DFT-r2SCAN gives MgSe (space group P4_222) a bulk modulus B of 28 GPa. Measurements on MgSe (Fm-3m) find a bulk modulus of 62.8 GPa (powder, energy-dispersive X-ray diffraction under pressure).